Calculated properties

DFT-r2SCAN gives CrVON in Pmm2 an atomic volume of 9.3 Å^3/atom.
DFT-r2SCAN predicts that Na2GaAlSn4 in P21 has an atomic volume of 27.2 Å^3/atom.
r²SCAN+rVV10 predicts that InSiTe3 in P-31m has an atomic volume of 31.3 Å^3/atom.
HSE06+D3 predicts that ClGaSe in Pmn2_1, no. 31 has an atomic volume of 25.1 Å^3/atom.
DFT-PBEsol predicts that CuTe2 in Pnma has an atomic volume of 23.2 Å^3/atom.
DFT-r2SCAN predicts that Bi2MgS5Sn in P3m1, no. 156 has an atomic volume of 24.7 Å^3/atom.
DFT-HSE06 gives BaLaN3Nb2O3 in R3, no. 146 an atomic volume of 13.6 Å^3/atom.
DFT-r2SCAN gives HfO8Sn3 in Cmmm, no. 65 an atomic volume of 12.2 Å^3/atom.
DFT-r2SCAN predicts that Na2SnBrCl3 in Imm2 has an atomic volume of 27.9 Å^3/atom.
DFT-r2SCAN predicts that GeMo6Os in Pm-3, no. 200 has an atomic volume of 15.2 Å^3/atom.
optB86b-vdW predicts that Au3Ba3BiF3 in R-3m, no. 166 has an atomic volume of 26.4 Å^3/atom.
DFT-r2SCAN predicts that Fe2CoNi5 in I4/mmm has an atomic volume of 10.8 Å^3/atom.
DFT-r2SCAN predicts that CoCuFeNi in Pmmm, no. 47 has an atomic volume of 11.2 Å^3/atom.
DFT-r2SCAN predicts that MgS2Zn in P3m1, no. 156 has an atomic volume of 21.1 Å^3/atom.
In experiments on Cu2Se (F-43m), the volume is 16.60 Å³/atom (diffraction). r²SCAN+rVV10 predicts that Cu2Se in P-1 has an atomic volume of 16.2 Å^3/atom.
DFT-r2SCAN predicts that Mg4N4Zr in P-1, no. 2 has an atomic volume of 12.8 Å^3/atom.